DFT results

compound	space group	system	functional	remark	highest-frequency Γ mode without LO–TO splitting [1/cm]	measured
rhombohedral In2B2PSb3	R3m	-	GGA-PBEsol	without LO-TO splitting	654	-
tetragonal BiAgOSe	P4/nmm	-3% biaxial strain in the (110) plane	GGA-PBEsol	without LO-TO splitting	437	-
YInCO	R-3m	-	MACE-MPA-0 (machine-learned potential)	without LO-TO splitting	541	-
trigonal CuYS2	P3m1	-	GGA-PBEsol	without LO-TO splitting	345	-
trigonal SnInSb	P3m1	-0.75% uniaxial strain along [0001]	SevenNet-0 (machine-learned potential)	without LO-TO splitting	103	-
rhombohedral KBrCl2	R-3m	on the lattice of RbBrCl2	LDA	without LO-TO splitting	281	-
orthorhombic CoW	Pmma	-	HSE06	without LO-TO splitting	261	-
tetragonal Al2CuW	P4/mmm	-	r²SCAN	without LO-TO splitting	381	-
PtO2	R-3m	-	LDA+U	without LO-TO splitting	584	PtO2 (α, P-3m1): highest zone-centre phonon = 560 cm⁻¹ (Eg, highest of Raman-active modes only, Raman scattering)
LiFeCl4	I-4	-	HSE06	doubtful: it relaxed to a cell whose proportions differ from the given one's by over 8%; without LO-TO splitting	375	-
TaNbPt2Au8	C2/m	on the lattice of TaNbPt2Pd8	GGA-PBEsol	without LO-TO splitting	246	-
orthorhombic InTaO4 (indium tantalate)	Cmmm	on the lattice of GaTaO4	HSE06	without LO-TO splitting	975	unstrained InTaO4 (P2/c): highest zone-centre phonon = 829 cm⁻¹ (powder, Raman scattering)